Computed values

Compound & Symmetry & Case & Method & Remark & V/N [Å3/atom] & lab value \\
\hline
Li2NiBr5 & Cm & - & PBEsol & - & 24.5 & - \\
SrRu2O6 & #162 & - & N12 & - & 13.5 & - \\
SO2 & #41 & - & HSE06+D3 & - & 19.0 & volume 18.45 Å³/atom (143 K, diffraction) \\
FeCo4Si2 & #166 & - & PET-OMat-S (machine-learned potential) & - & 11.6 & - \\
Mg2SnSiN4 & #121 & - & LAK & - & 12.2 & - \\
SnInO4 & I-4m2 & - & MACE-MPA-0 (machine-learned potential) & - & 15.2 & - \\
B2 FeSi & - & ε_biax = +1% in the (111) plane & PBEsol & - & 10.3 & - \\
ordered Nb3Mo0.25W0.75 & #139 & - & PBEsol & - & 16.9 & - \\
Y4Ir3Au & #123 & +3% strain applied along the [100] axis & MACE-MPA-0 (machine-learned potential) & - & 21.3 & - \\
Ti4RuRh & P4/mmm & - & SevenNet-0 (machine-learned potential) & - & 15.5 & - \\
Bi3Sb2S2 & #12 & - & r2SCAN & - & 30.8 & - \\
Co5PtNi2 & #139 & - & r2SCAN & - & 11.4 & - \\
Pb3ZnSTe3 & #160 & - & r2SCAN & - & 36.6 & - \\
Pt4Cu3AgPb8 & #164 & - & r2SCAN & - & 22.3 & - \\
In4Al2N3Sb3 & #156 & - & r2SCAN+rVV10 & - & 20.5 & - \\
CrZn12 & #204 & - & PBEsol & not the ground state & 14.5 & - \\
CsRbCu2F6 & #97 & pressurized to 2 GPa & PET-MAD-S 1.6 (machine-learned potential) & - & 14.5 & - \\
CoAu2CuSn4 & P3m1 & - & PBEsol & - & 19.7 & - \\
Ta7Ni & #229 & ε_biax = +2.25% in the (110) plane & HSE06 & - & 17.4 & - \\
ZnIn2SnN4 & Pm & - & LAK & - & 15.1 & - \\
CaNiGe2 & #63 & - & r2SCAN & - & 18.2 & - \\
Ti6CoCu & #139 & - & PBEsol & - & 14.8 & - \\
La3B2C2N2 & C2/m & - & r2SCAN & - & 15.9 & - \\
GeBi2Se2Te2 & #166 & pressurized to 4 GPa & LDA & - & 25.4 & - \\